DFT results

formula	symmetry	system	theory	theoretical min. direct gap [eV]	lab value
In2MoO6	P-31m	-	WC	2.082	-
SnSi5C6	R3	-	PBEsol0	4.201	-
SiO2	I41/amd	at 4 GPa	HSEsol	9.211	SiO2 (P42/mnm) at ambient pressure: optical gap = 8.75 eV (single crystal, 290 K, optical absorption threshold)
ScNbO4	P-4m2	-	GLLB-SC	4.290	ScNbO4 (P2/c): optical gap = 4.8 eV (from a fit with excitons, not a Tauc plot, at room temperature, by diffuse reflectance, on a powder)
wurtzite CdSe	P63mc	-1% uniaxial strain along [0001]	PBEsol0	1.960	unstrained CdSe (wurtzite, P63mc): band gap = 1.75 eV (298 K)
ordered Sn0.25Si0.75O2	C2/m	-3% biaxial strain parallel to (010)	HSE06@PBE	5.863	-
ordered NaTa0.5Nb0.5O3	P4/mmm	-	r2SCAN meta-GGA	2.496	-
gallium phosphide	-	in the unit cell of AlP	HSE06@PBE	2.436	unstrained GaP (F-43m): smallest direct gap = 2.9 eV (0 K)
CaPbTe2	P4/mmm	-	PBE0@PBE	2.043	-
titanium dioxide	Fd-3m	-	r2SCAN meta-GGA	3.711	TiO2 (anatase, I41/amd): smallest direct gap = 3.5 eV
K2S	Pnma	-	HSE06@PBE	3.425	-
Sr3ZrHfTiO9	Amm2	P = 20 GPa	DFT-LDA	2.907	-
TiSiC2	P6_3mc	under +1.12% shear between [1-100] and [0001]	DFT (PBEsol)	0.974	-
Sc2GaN3	Immm	uniaxial strain ε = +2.4% along [100]	revPBE	1.756	-
ordered Ge0.5Si0.5O2	P2_1	-	HSE06@PBE	6.104	-
Na2H3CO4F	P2_1/m	-	PBE+D3(BJ)	5.349	-
Ba2TiPbO6	Amm2	+3% biaxial strain in the (001) plane	LDA+U	0.906	-
CaTiO2F2	R3m	-	DFT (PBEsol)	2.885	-
MoSSe	P3m1	+0.75% biaxial strain in the (0001) plane	HSE06@PBE	1.244	-
Cd3SSe2	Cm	-1.5% strain along the [001] axis, no transverse cell relaxation	vdW-DF-C09	0.761	-
GeSi2O6	C222	uniaxial strain ε = +0.8% along [001]	HSE06@PBE	6.370	-
KSn2Cl5	I4/mcm	at 4 GPa	HSE06 hybrid DFT	3.793	-
wurtzite CdS	P63mc	-	DFT (PBEsol)	0.934	band gap = 2.5 eV (wurtzite, bulk)
WMo3S8	Pmm2	+1.5% biaxial strain in the (010) plane, other dimensions held	HSE06@PBE	1.893	-
MgSnO2	Imma	P = 8 GPa	HSE06@PBE	1.344	-
TlNa2AgO2	I4mm	-	HSE06@PBE	2.209	-
Ga2AlN3	P3m1	+4.5% biaxial strain parallel to (0001)	HSE06@PBE	2.874	Ga2AlN3 (alloy, P63mc): band gap = 4.09 eV (film, photoluminescence peak)
SnPtS4	C2/m	-	HSEsol	2.015	-
CuAlTi2O6	R3	+2.4% biaxial strain parallel to (0001)	DFT (PBEsol)	1.030	-
ordered AlP0.5As0.5	P-4m2	-	DFT (PBE)	1.488	-
zinc selenide	-	-	HSE06@PBE	2.370	band gap = 2.8 eV (bulk)
Y3Al2InN6	P31m	-	DFT (PBEsol)	1.318	-